Calculated properties

| crystal | symmetry | system | theory | remark | result | lab value |
|---|---|---|---|---|---|---|
| WBa2O3F4 | Cc, #9 | vacant F site, at (0.32, 0.46, 0.06), Wyckoff 4a | r2SCAN with HSE06 band edges | further charges may be stable | donor level (+/0) above Ev 4.23 eV; donor ionization energy (+/0) 1.06 eV | - |
| InGaZnO4 | - | W migration by the interstitial mechanism, ordered crystalline, charge +4 | RPA+ on r2SCAN's orbitals | In r2SCAN a form with the displaced host atom further from the guest, or the host further rearranged, lies up to 0.8 eV below the lowest compact form; this method missed its lab check | ΔEm ([0 1 0] direction) 1.25 eV | - |
| KNa2P3O9 | P-1 | interstitial Na, in the growth that favours it most | r2SCAN with HSE06 band edges | - | formation energy with the Fermi level at midgap 0.90 eV | - |
| 4H-SiC | - | migration of the Ga_Si–Va_Si pair, -1 charge state, unpaired electrons: 2 | r2SCAN | this method missed its lab check | (0 0 1) in-plane migration barrier 4.89 eV | - |
| Ag2SiSe3 | P21/c | interstitial H | r2SCAN with HSE06 band edges | - | transition level (+/-) above Ev 0.85 eV; transition level (+/-) below Ec 0.83 eV | - |
| Sr3ZnO4 | Cmmm | (221) surface, ending in O over SrZn, from the bulk band edges | HSE06 | - | ionization potential (IP) 4.77 eV | - |
| RhSi3P3 | P21 | (001) surface, ending in P over SiP, from the bulk band edges | r2SCAN | - | electron affinity χ 4.30 eV | - |
| Zn4SeS3 | P-43m, #215 | vacant Zn site | r2SCAN with HSE06 band edges | further charges may be stable | number of unpaired electrons in the +2 charge state 0.00; number of unpaired electrons in the -1 charge state 1; number of unpaired electrons in the -2 charge state 0.00 | - |
| silver bismuth fluoride Ag6BiF12 | P-1, #2 | (001) surface, Ag-terminated, with F and AgF beneath | r2SCAN | - | local magnetic moment of the topmost Ag atoms 0.12 μ_B | - |
| calcium bismuth oxide Ca3Bi2O7 | Cmc2_1, #36 | (201) surface, terminated by half a plane of Bi, with Bi and 2 O beneath | r2SCAN | - | workfunction 3.49 eV | - |
| calcium copper zinc phosphide Ca2CuZn2P3 | P6_3/mmc, #194 | C dopant on a P site, 4f site at (1/3, 2/3, 0.07), at the chemical potential limit minimizing the defect formation energy | r2SCAN with HSE06 band edges | - | formation energy with the Fermi level at midgap 1.60 eV | - |
| calcium scandium sulfide CaSc2S4 | Pnma, #62 | La dopant on a Ca site, in the growth regime where the defect forms most readily | r2SCAN with HSE06 band edges | - | E_form at the VBM (q = +1) -1.89 eV; E_form at the VBM (q = 0) 0.35 eV | - |
| ZnAg2SiTe4 | I-4, #82 | Ag on the Zn site | r2SCAN+rVV10 with HSE06 band edges | - | acceptor ionization energy (0/-) 0.10 eV; acceptor level (0/-) below Ec 1.46 eV | - |
| SrZnCr2O8 | R-3 | (10-14) surface, ending in O over O, O, O and SrZnCr2 | r2SCAN | - | surface formation energy 0.26 J/m² | - |
| Sr2CaI6 | C2/m | - | r2SCAN+rVV10 | - | volume per atom 43.8 Å³ per atom | - |
| cesium potassium antimonide CsK2Sb | Fm-3m, #225 | O dopant on a Sb site | r2SCAN+rVV10 with HSE06 band edges | - | number of unpaired electrons in the +1 charge state 0.00; number of unpaired electrons in the 0 charge state 1 | - |
| zirconium titanium oxide Zr5Ti7O24 | Pc, #7 | Eu dopant on a Zr site, lattice site 2a (0.78 0.25 0.72), growth environment most favourable for its incorporation | r2SCAN with HSE06 band edges | further charges may be stable | E_form at the VBM (q = +2) 0.07 eV; E_form at the VBM (q = +1) 0.89 eV; E_form at the VBM (q = 0) 1.72 eV; E_form at the VBM (q = -1) 2.64 eV; E_form at the VBM (q = -2) 6.26 eV | - |
| monoclinic Mo2BaTeO9 | - | (001) surface, O-terminated, with Te beneath, from the bulk band edges | r2SCAN | - | ionization potential (IP) 8.13 eV | - |
| lead tin telluride Pb3SnTe4 | P4/mmm, #123 | (001) surface, SnTe-terminated, with PbTe beneath, from the bulk band edges | HSE06 | - | electron affinity χ 3.87 eV | - |
| nickel platinum silicide Ni7PtSi8 | P-1, #2 | (-111) surface, terminated by 2 Si, with NiPt beneath | r2SCAN | - | workfunction 4.67 eV | - |
| Pr(HPO3)(H2PO2)·2H2O | P2_12_12_1, #19 | (010) surface, HO-terminated, with H beneath, from the bulk band edges | r2SCAN+rVV10 | 4f levels left out | electron affinity χ 1.38 eV | - |
| Sr6Mg23 | Fm-3m | (110) surface, ending in half a plane of Mg over 2 Sr and, on the other side, ending in half a plane of Mg over Sr2Mg11 | r2SCAN | - | averaged surface energy E_surf 0.69 J/m²; average tensile surface stress (τ11 + τ22)/2 0.4 N/m | - |
| niobium iridium gallium antimonide Nb2Ir2GaSb | I-42d, #122 | vacant Sb site, in the growth regime where the defect forms most readily | r2SCAN with HSE06 band edges | - | formation energy with the Fermi level at midgap 3.80 eV | - |
| Sr3SiO5 | P4/ncc | - | r2SCAN | - | volume per atom 14.5 Å³ per atom | volume = 14.44 Å³/atom (diffraction) |